DFT results

According to DFT (PBE), MoWCr2N4 in P3m1 (P3m1 order with 9% unlike pairs) has a lattice constant a of 2.791 Å, a length of lattice vector c of 10.92 Å, a density of 9.917 g/cm3 and an average nearest-neighbour interatomic distance of 2.092 Å.
According to DFT (PBEsol), Ru3HgC in Pm-3m (-1% uniaxial strain along [110]) has a density of states within about 0.2 eV of the Fermi energy of 1.330 states/eV per atom.
At the EAM (force field) level, Ag3Mg in Pm-3m (on the lattice of MgPd3) shows a longitudinal acoustic velocity (polycrystalline average) of 5.038 km s⁻¹, a speed of sound (shear waves, polycrystal) of 2.415 km s⁻¹ and a Debye temperature from elastic wave velocities of 320.8 K.
At the PBE0@PBE level, BiAlS3 in P21/m shows a theoretical bandgap energy of 2.8 eV.
According to DFT (PBE), B2NP in R3m (+2% biaxial strain in the (0001) plane) has an E_strain of 10.58 meV/atom and an average in-plane stress (σ_xx + σ_yy)/2 (tensile > 0) of 9.353 GPa.
At the PBE+D3(BJ) level, InSbS3 in C2/m shows a ΔH_f of -0.5 eV atom⁻¹.
At the DFT (PBEsol) level, silver aluminate in R-3m (remark: without LO-TO splitting) shows a highest Γ-point phonon frequency of 603 cm⁻¹. As measured, AgAlO2 (R-3m) has a highest zone-centre phonon of 711 cm⁻¹ (3-layer polytype, powder, Raman).
According to DFT (PBEsol), Sn2ZnO3 in C2/m has an average volume per atom of 16 Å³/atom.